{"compound": "Ru", "space_group": "Fm-3m", "method": "DFT (PBEsol)", "stiffness matrix element C44 [GPa]": 277.2, "ν_H": 0.246, "longitudinal wave speed c_L in a polycrystal [km s⁻¹]": 7.052, "transverse acoustic velocity v_T in polycrystalline form [km s⁻¹]": 4.091, "elastic Debye temperature θ_D [K]": 569.4, "lab value": "Ru (hcp, P63/mmc): Poisson's ratio = 0.25 (298 K, annealed), longitudinal speed of sound = 6530 m/s (293 K), transverse speed of sound = 3740 m/s, or 3.74 km/s; Ru (hexagonal, P63/mmc): Debye temperature = 600 K"}
{"compound": "rock-salt CoO", "method": "MACE-MPA-0 (machine-learned potential)", "remark": "not the ground state", "bulk modulus B [GPa]": 147, "lab value": "bulk modulus = 180 GPa (in the paramagnetic phase)"}
{"compound": "Fe2NiPtB4", "space_group": "Pm", "system": "-2% biaxial strain in the (001) plane", "method": "SevenNet-l3i5 (machine-learned potential)", "energy relative to the unstrained structure [meV per atom]": 8.835, "⟨σ_∥⟩ (tension positive) [GPa]": -8.045}
{"compound": "HfZr2TiO8", "space_group": "C222", "method": "DFT (r2SCAN)", "minimum optical phonon frequency ω_min at the Γ point (imaginary modes negative) [cm⁻¹]": 96.10}
{"compound": "GeIn3SbSe7", "space_group": "P3m1, trigonal", "system": "-1.5% (0001) biaxial strain", "method": "rVV10", "strain perpendicular to the (0001) plane [%]": 1.628}
{"compound": "B3 OZn", "method": "DFT (LDA)", "mean atomic volume [A^3/atom]": 11.2, "lab value": "OZn (P63mc): volume = 11.90 Å³/atom (293 K, diffraction)"}
{"compound": "AlCu2Ni", "space_group": "P2/m, monoclinic", "system": "+1% (001) biaxial strain", "method": "DFT (PBE)", "longest center-to-vertex distance in the Ni coordination polyhedron [Å]": 2.757}
{"compound": "ordered W0.5Mo0.5S2", "space_group": "Pmma, orthorhombic", "method": "GFN1-xTB (tight binding)", "remark": "doubtful: it relaxed to a cell whose proportions differ from the given one's by over 8%", "mean atomic volume [A^3/atom]": 17.3}